Benchmark for MgNi2Sb (Fm-3m)

Lattice constant a
- calculated, GGA-PBEsol: 6.097 Å
- calculated, r²SCAN: 6.111 Å
- lab: 6.05 Å (L2_1)

Volume
- calculated, GGA-PBEsol: 14.14 Å³/atom
- calculated, BEEF-vdW: 14.95 Å³/atom
- calculated, PET-MAD-S 1.6 (machine-learned potential): 14.27 Å³/atom
- calculated, PET-OMat-S (machine-learned potential): 14.7 Å³/atom
- calculated, r2SCAN+rVV10: 14.11 Å³/atom
- calculated, r2SCAN+SOC: 14.26 Å³/atom
- calculated, optB88-vdW: 14.77 Å³/atom
- calculated, SCAN: 13.99 Å³/atom
- calculated, WC: 14.07 Å³/atom
- calculated, GGA-PBE: 14.79 Å³/atom
- calculated, DFT-LDA: 13.76 Å³/atom
- calculated, r²SCAN: 14.26 Å³/atom
- calculated, OFR2: 14.12 Å³/atom
- calculated, HSE: 14.21 Å³/atom
- lab: 13.84 Å³/atom (diffraction)